DFT results

Q: What does optB86b-vdW give for HfSe$_{3}$TaTe in Pm?
A: The density of states N(E) averaged over approximately E$_{F}$ ± 0.4 eV is 0.422 states/eV per atom.

Task: estimate the GGA-PBEsol result for the (100) surface of tetragonal zirconium oxide (3.6 Å thick).
Answer: avg. NN distance r$_{NN}$ 1.981 angstrom, extent of the slab's atomic coordinates along the surface normal 1.887 angstrom and shortest interatomic distance 1.981 angstrom

Task: estimate the HSEsol result for the (010) surface of Ge2SSe in Cm (3.8 Å film).
Answer: calculated minimum direct band gap 2.074 eV
When bulk Ge2SSe (alloy, Pnma) is measured, the smallest direct gap is 1.38 eV (polarised absorption and photoreflectance).

Q: What does PBE0 give for the (010) surface of SnSiGe in Cm (8.4 Å film, hydrogen-capped)?
A: The calculated E$_{g}$ is 2.51 eV.

Task: estimate the HSE06@PBE result for CLaLi$_{3}$Se in P3m1.
Answer: calculated E$_{g}$ 2.63 eV

Q: What does GLLB-SC give for the (001) surface of indium(I) chloride in Cmcm (11.3 Å thick)?
A: The calculated minimum direct band gap is 3.157 eV.

Q: What does GGA-PBE give for the (110) surface of CoFe$_{2}$Ni in P4/mmm (6.1 Å thick)?
A: The density of states N(E) averaged over approximately E$_{F}$ ± 0.2 eV is 0.817 states/eV per atom, the spin polarisation in the vicinity of the Fermi level is -54.17 % and the maximum atom-resolved spin moment is 3.017 Bohr magnetons.

Task: estimate the PBE0@PBE result for the (11$\bar{2}$0) surface of rhombohedral sodium niobium oxide in R3c (8.1 Å thick).
Answer: calculated minimum direct band gap 5.543 eV
In the lab, bulk NaNbO3 (Pbcm) shows a smallest direct gap of 4.45 eV (295 K, spectroscopic ellipsometry).